First-principles data

Compound; Symmetry; System; Functional; Remark; Result; observed
TiCoAl2; P3m1; -; BLYP; -; "mean density of states in a window of roughly ±0.2 eV centred on EF 0.778 states/eV per atom; spin polarization near EF -29.81 %; maximum site-projected spin moment 0.546 μB"; -
Hf2TiNbN4; Pmmm; under biaxial strain of -1% in the (100) plane; PW91; -; mean density of states in a window of roughly ±0.2 eV centred on EF 0.383 states/eV per atom; -
PtHg2; P4/mmm; +3% uniaxial strain parallel to [110]; MS2; -; "mean density of states in a window of roughly ±0.2 eV centred on EF 0.323 states/eV per atom; strain energy per atom 2.119 meV/atom; σ (uniaxial, tension positive) 0.939 GPa"; -
LaCuAl3; I4mm; -; AM05; -; mean density of states in a window of roughly ±0.2 eV centred on EF 0.274 states/eV per atom; -
alpha-MoSi2; I4/mmm; at 3 GPa; DFT (PBEsol); -; mean density of states in a window of roughly ±0.2 eV centred on EF 0.087 states/eV per atom; -
La6ZnInC2; P4/mmm; -; DFT (PBEsol); -; mean density of states in a window of roughly ±0.2 eV centred on EF 1.017 states/eV per atom; -
Pd2GeSi; Pmn2_1; under biaxial strain of -2% in the (010) plane; DFT (PBE); -; mean density of states in a window of roughly ±0.2 eV centred on EF 0.225 states/eV per atom; -
CaSbO3; Pm-3m; -; DFT (PBE); -; mean density of states in a window of roughly ±0.2 eV centred on EF 0.141 states/eV per atom; -
MnAuAl4; I422; -; DFT (r2SCAN); -; "mean density of states in a window of roughly ±0.2 eV centred on EF 0.337 states/eV per atom; spin polarization near EF 8.34 %; maximum site-projected spin moment 2.791 μB"; -
rock-salt TiN; Fm-3m; -; DFT (PBEsol); -; "mean density of states in a window of roughly ±0.2 eV centred on EF 0.401 states/eV per atom; avg. Fermi velocity vF 7.327 10⁵ m/s; G_Hill 199.4 GPa; Young's modulus E in the Hill approximation 489.9 GPa; C11 640.1 GPa; C12 131.1 GPa"; shear modulus = 176.2 GPa, Young's modulus = 340 GPa, C11 = 625 GPa (cubic), C12 = 165 GPa (cubic)
MoCrB8; C2/m; at 3 GPa; DFT (PBE); -; mean density of states in a window of roughly ±0.2 eV centred on EF 0.103 states/eV per atom; -
TaCr4CN4; P3m1; keeping the TaNb4CN4 lattice; DFT (PBE); -; "mean density of states in a window of roughly ±0.2 eV centred on EF 0.620 states/eV per atom; spin polarization near EF 5.67 %; maximum site-projected spin moment 2.734 μB"; -
B2 RuAl; Pm-3m; +2% biaxial strain in the (111) plane; DFT (PBEsol); -; "mean density of states in a window of roughly ±0.2 eV centred on EF 0.810 states/eV per atom; avg. Fermi velocity vF 5.459 10⁵ m/s; strain energy per atom 14.20 meV/atom; average in-plane stress (tensile positive) 8.369 GPa"; -
SnMoSe4; P-6m2; keeping the SnMoS4 lattice; rev-vdW-DF2; -; mean density of states in a window of roughly ±0.2 eV centred on EF 0.391 states/eV per atom; -
Cd2ZrHfO6; P4/mmm; keeping the Cd2ZrTiO6 lattice; DFT (PBEsol); doubtful; mean density of states in a window of roughly ±0.2 eV centred on EF 0.054 states/eV per atom; -
In3GaTe3Se; Immm; +2.4% uniaxial strain parallel to [100]; DFT-LDA; -; mean density of states in a window of roughly ±0.2 eV centred on EF 0.423 states/eV per atom; -
Hg2SnSe2Te; P3m1; at 1.5 GPa; WC; -; mean density of states in a window of roughly ±0.2 eV centred on EF 0.258 states/eV per atom; -
Ni3Sn2Sb2; C2/m; +1% uniaxial strain parallel to [001]; DFT (PBE); -; "mean density of states in a window of roughly ±0.2 eV centred on EF 0.438 states/eV per atom; strain energy per atom 0.625 meV/atom; σ (uniaxial, tension positive) 0.984 GPa"; -
LiGa2; Fm-3m; keeping the AuGa2 lattice; PBE+SOC; -; "mean density of states in a window of roughly ±0.2 eV centred on EF 0.442 states/eV per atom; avg. Fermi velocity vF 10.93 10⁵ m/s"; -
InSe; Fm-3m; on the lattice of InTe; DFT (PBE); -; "mean density of states in a window of roughly ±0.2 eV centred on EF 0.651 states/eV per atom; avg. Fermi velocity vF 6.506 10⁵ m/s; isotropically averaged Drude plasma energy 5.279 eV; orientation-averaged ρλ product 12.67 10⁻¹⁶ Ω m²"; -
MnGe; P213; -; DFT (PBEsol); -; "mean density of states in a window of roughly ±0.2 eV centred on EF 0.629 states/eV per atom; spin polarization near EF 8.11 %; maximum site-projected spin moment 1.970 μB"; ordered moment = 1.83 μB (B20 cubic, for Mn, 10 K, neutron powder diffraction)
Ti4CN3; Cmmm; +2.4% uniaxial strain along [001]; DFT (PBE); -; "mean density of states in a window of roughly ±0.2 eV centred on EF 0.389 states/eV per atom; strain energy per atom 7.599 meV/atom; σ (uniaxial, tension positive) 10.43 GPa"; -
Zn3Ge2; P4/mbm; at 4 GPa; DFT (PBE); -; mean density of states in a window of roughly ±0.2 eV centred on EF 0.368 states/eV per atom; -
SnGe; P3m1; -; DFT (PBE); doubtful; mean density of states in a window of roughly ±0.2 eV centred on EF 0.137 states/eV per atom; -